DFT results

BaCaZr2O6 (Pmm2) by DFT (PBEsol) → density 5.282 g/cm³, mean distance to the nearest neighbour 2.154 Å, lattice constant a 4.131 Å, lattice constant b 8.242 Å, lattice constant c 4.209 Å, mean distance from the Ca site to its 12 nearest neighbours 2.893 Å
PtRb2H4 (No. 139), constrained to the K2PtH4 lattice by DFT (PBEsol) → computed band gap 2.56 eV
PbSi4C5 (No. 119) by DFT (PBE) → formation energy 0.20 eV per atom
BaCaNb2O6 (Fm-3m) by vdW-DF-cx → formation energy -3.10 eV per atom
InSe (No. 140) by LAK → computed smallest direct gap 0.490 eV [lab value: InSe (rhombohedral, R3m): smallest direct gap = 1.35 eV]
Nb5C2N3 (No. 166), ε_biax = -0.5% in the (10-10) plane by DFT (PBE) → lattice constant c 38.61 Å, density 8.045 g/cm³, mean distance to the nearest neighbour 2.199 Å, shortest distance from C to its first shell of neighbours 2.181 Å, longest distance from C to its first shell of neighbours 2.190 Å, strain normal to the (10-10) plane 0.395 %
TiSnPb2O6 (No. 25), applied [100]–[010] shear of +4.5% by DFT (PBE) → energy relative to the unstrained cell 7.290 meV/atom, shear stress 3.484 GPa
TaMoS2Se2 (P3m1) by r2SCAN meta-GGA → density of states within about 0.4 eV of the Fermi level 0.328 states/eV per atom
Al2NP (No. 160), +1% axial strain along [1-100] at fixed cross-section by PET-OMAD-S (machine-learned potential) (remark: without LO-TO splitting) → highest zone-center phonon frequency 640 cm⁻¹
cubic BN, uniaxial strain ε = +2.4% along [110] by HSE06 hybrid DFT → computed band gap 5.54 eV [lab value: unstrained BN (zincblende, F-43m): band gap = 6.4 eV (300 K)]
ordered Ge0.5Sn0.5Se2, atomically thin sheet by DFT (PBEsol) → ionization potential 5.84 eV
Ba3MnTa2O9 (P-3m1) by r2SCAN meta-GGA → net magnetic moment 0.33 μB per atom
La2SSe2 (No. 187), -1.5% (10-10) biaxial strain, out-of-plane dimension fixed by HSE06@PBE → computed smallest direct gap 2.577 eV
CSi2O6 (No. 21), under 2 GPa by DFT (PBEsol) → lattice constant a 4.862 Å, lattice constant b 8.100 Å, lattice constant c 5.236 Å, density 2.644 g/cm³, mean distance to the nearest neighbour 1.476 Å, mean distance from the C site to its 4 nearest neighbours 1.371 Å
ordered W0.5Mo0.5STe (No. 156), +4.5% (0001) biaxial strain, out-of-plane dimension fixed by PET-OMat-S+D3(BJ) (machine-learned potential) → lowest optical phonon at the zone centre (negative if imaginary) 22.29 cm⁻¹
HgCsSe (No. 63) by DFT (PBEsol) → density of states within about 0.2 eV of the Fermi level 0.952 states/eV per atom
3C-SiC (No. 216), under 4 GPa by PBEsol+D3(BJ) → volume 10.0 Å³ per atom [lab value: SiC (F-43m) at ambient pressure: volume = 10.35 Å³/atom (diffraction)]
NbKO2S (No. 99), ε_biax = +4.5% in the (001) plane by rSCAN → computed band gap 1.97 eV
L12 La3In (Pm-3m), +1% biaxial strain in the (110) plane by MACE-MPA-0 (machine-learned potential) (remark: without LO-TO splitting) → highest zone-center phonon frequency 87 cm⁻¹
Cd4SeTe3 (P4/mmm) by PET-OMat-S (machine-learned potential) → bulk modulus 46 GPa
Pd4Y3 (No. 148), uniaxial strain ε = +4.5% along [0001] by DFT-LDA → density of states within about 0.4 eV of the Fermi level 0.520 states/eV per atom, energy relative to the unstrained cell 12.69 meV/atom, uniaxial stress, positive in tension 4.428 GPa
AuAgCl2 (No. 156) by PBE+D3(BJ) → computed band gap 0.00 eV
WZrC2 (No. 123) by DFT-LDA → lowest optical phonon at the zone centre (negative if imaginary) 169.4 cm⁻¹
V3HfN4 (No. 65) by DFT (PBE) (remark: doubtful) → net magnetic moment 0.17 μB per atom
TaCuS3 (No. 62) by DFT (PBEsol) → longest distance from S to its first shell of neighbours 2.675 Å
Sn3MgO4 (No. 99), under 3 GPa by MACE-MPA-0 (machine-learned potential) → volume 17.5 Å³ per atom
ordered PbZr0.6Hf0.4O3 (No. 160) by MACE-MPA-0 (machine-learned potential) → formation energy -2.65 eV per atom
NbTi (No. 65), ε_biax = +1% in the (010) plane by DFT (PBEsol) → density of states within about 0.2 eV of the Fermi level 1.750 states/eV per atom, mean Fermi velocity 3.531 10⁵ m/s, energy relative to the unstrained cell 1.707 meV/atom, mean in-plane stress, positive in tension 1.698 GPa
RuBiO3 (No. 161) by MACE-MPA-0 (machine-learned potential) → volume 12.8 Å³ per atom
Cu2HfSc (No. 123), uniaxial strain ε = +1% along [100] by r2SCAN meta-GGA (remark: without LO-TO splitting) → highest zone-center phonon frequency 221 cm⁻¹
ordered W0.5Mo0.5S2 (No. 187), ε_biax = +2.4% in the (0001) plane by vdW-DF → hole mass (harmonic mean over directions) 0.747 m_e, energy relative to the unstrained cell 17.09 meV/atom, mean in-plane stress, positive in tension 5.558 GPa
ReWO6 (No. 123), ε_biax = +1.5% in the (110) plane by DFT (PBE) → volume 14.1 Å³ per atom